DFT results

formula; symmetry; system; expt.; theory; remark; result
PdZrAs2 (palladium zirconium arsenide); -; (100)-cut slab, approximately 8 Å thick, indexed in the unit cell of the ordered structure; -; DFT-PBEsol; -; density of states within about 0.2 eV of the Fermi energy 0.689 states/eV per atom
Cu2ZnGeTeSe3; Cm, monoclinic; -; -; DFT (r2SCAN); -; "volumetric mass density 5.662 g/cm3; mean nearest-neighbour distance 2.430 Å; lattice parameter a 8.087 Å; lattice parameter b 8.019 Å; unit-cell parameter c 6.962 Å; ∠(a, c) of the conventional cell 125.1 deg"
W2S2SeTe; Cm, monoclinic; isolated sheet, 2-layer slab; -; DFT (LDA); -; CBM effective mass 0.45 m_e
Sc2VO5 (scandium vanadium oxide); I-4, tetragonal; tantalum atom occupying a vanadium lattice site (Ta_V) (4-fold site), 1 of 5 replaced; -; HSE12; doubtful; calculated widest gap in the density of states around EF 2.324 eV
Rb3RhH6 (rubidium rhodium hydride); Fm-3m, cubic; strontium atom occupying a rubidium lattice site (Sr_Rb) (6-fold site), 1 of 12 replaced; -; PET-OMat-S (machine-learned potential); -; substitution energy 0.69 eV
GdDyV2O8 (gadolinium dysprosium vanadium oxide); I-4m2, tetragonal; -; -; DFT (r2SCAN); -; magnetization M 1.00 μB per atom
WCoPt; Imm2; (010) surface, 9.2 Å film; -; hybrid DFT (HSE06); -; "density of states within about 0.2 eV of the Fermi energy 0.496 states/eV per atom; near-EF spin polarization 2.14 %; maximum local spin moment 2.050 μ_B"
Au-Ag-Sn compound Au6Ag5Sn; -; (010)-cut slab, film thickness ca. 9 Å, Miller–Bravais indices {11-20} in the hexagonal parent, Cu substitution at the outermost Ag positions; -; DFT (r2SCAN); -; work function Φ 4.65 eV
NiBiTe (nickel bismuth telluride); Pmn21, orthorhombic; -; -; HSE12s; -; density of states within about 0.4 eV of the Fermi energy 0.423 states/eV per atom
Y2C (yttrium carbide); Fd-3m, cubic; (001) face, 7.7 Å thick film; Y2C (R-3m): work function = 2.9 eV (polycrystal, photoelectron spectroscopy); MS0; -; work function Φ 2.76 eV
WCrB2 (tungsten chromium boride); I41md, tetragonal; (100) face, 4.5 Å thick film; -; DFT (r2SCAN); doubtful: it includes the strain energy of another functional's geometry; surface energy 3.77 J m⁻²
V-W compound V4W5; C2/m, monoclinic; (001) face, 19.5 Å thick film; -; DFT (r2SCAN); -; "mean nearest-neighbour distance 2.605 Å; distance between the top and bottom atomic planes of the slab 18.60 Å; minimum atomic pair distance r_min 2.509 Å"
YMoO4; I41/amd; -; -; r²SCAN+rVV10; -; "density of states within about 0.4 eV of the Fermi energy 0.329 states/eV per atom; near-EF spin polarization 94.62 %; maximum local spin moment 0.505 μ_B"
Ba2SH2; P-3m1, trigonal; antimony atom occupying a sulfur lattice site (Sb_S), 1 of 6 replaced; -; DFT-PBEsol; doubtful: the moment doesn't fit the electron count, so bands are partly filled on this k-mesh; "net spin magnetization integrated over the cell 0.778 μ_B; maximum local spin moment 0.348 μ_B"
perovskite YTiO3; Pnma; -; ordered moment = 0.77 μB (powder, for Ti, low temperature, neutron diffraction); hybrid DFT (HSE06); -; maximum local spin moment 0.727 μ_B
Co-Pd-Ni compound Co4PdNi; P-6m2, hexagonal; (11-20) face, 6.3 Å thick film; -; BEEF-vdW; -; work function Φ 4.74 eV